First-principles data

Task: estimate the hybrid DFT (HSE06) result for BaGa4O7 (Pmn21).
Answer: lattice constant a 13.26 Å, unit-cell edge length b 5.303 Å, lattice parameter c 5.052 Å, ρ 4.938 g cm⁻³, avg. NN distance rNN 1.884 Å and shortest bond length from O to its first coordination sphere 1.808 Å

Q: What does DFT (PBEsol) give for SnSi2 (Pm)?
A: The lattice constant a is 7.111 Å, the unit-cell edge length b is 4.102 Å, the lattice parameter c is 10.02 Å, the ρ is 3.975 g cm⁻³, the avg. NN distance rNN is 2.436 Å and the β (conventional cell) is 90.24 degrees.

Q: What does DFT (r2SCAN) give for NiIr2Ge2 (P4/mbm) (at 5 GPa)?
A: The lattice constant a is 7.048 Å, the lattice parameter c is 2.827 Å, the ρ is 13.91 g cm⁻³, the avg. NN distance rNN is 2.491 Å and the average distance from the Ir site to its 13 nearest neighbors is 2.754 Å.

Task: estimate the hybrid DFT (HSE06) result for Ca2Pd2TeSeO12 (C2).
Answer: lattice constant a 11.32 Å, unit-cell edge length b 8.758 Å, lattice parameter c 5.046 Å, ρ 5.126 g cm⁻³, avg. NN distance rNN 1.923 Å and β (conventional cell) 116.4 degrees

Task: estimate the r²SCAN+D3(BJ) result for TiMo2S6 (Cm) (biaxially strained by -1% in the (100) plane).
Answer: lattice constant a 12.21 Å, unit-cell edge length b 3.182 Å, lattice parameter c 9.472 Å, ρ 4.466 g cm⁻³, avg. NN distance rNN 2.390 Å and shortest bond length from Mo to its first coordination sphere 2.375 Å

Task: estimate the DFT (PBEsol) result for UAuSb2 (P4/nmm) (+1% biaxial strain in the (001) plane).
Answer: lattice constant a 4.390 Å, lattice parameter c 9.550 Å, ρ 12.24 g cm⁻³, avg. NN distance rNN 3.011 Å, shortest bond length from U to its first coordination sphere 3.142 Å and longest U–X distance (X = first-shell neighbor) 3.246 Å
In experiments on unstrained UAuSb2 (P4/nmm), a = 4.375, c = 9.831 Å.

Q: What does DFT (r2SCAN) give for CoNiCuAl2 (P3m1) (under 6 GPa)?
A: The lattice constant a is 3.875 Å, the lattice parameter c is 4.797 Å, the ρ is 6.258 g cm⁻³, the avg. NN distance rNN is 2.347 Å, the shortest bond length from Cu to its first coordination sphere is 2.381 Å and the longest Cu–X distance (X = first-shell neighbor) is 2.754 Å.

Q: What does DFT (PBEsol) give for Ge2Sn4Se5Te (P3m1)?
A: The lattice constant a is 4.143 Å, the lattice parameter c is 20.48 Å, the ρ is 6.233 g cm⁻³ and the avg. NN distance rNN is 2.868 Å.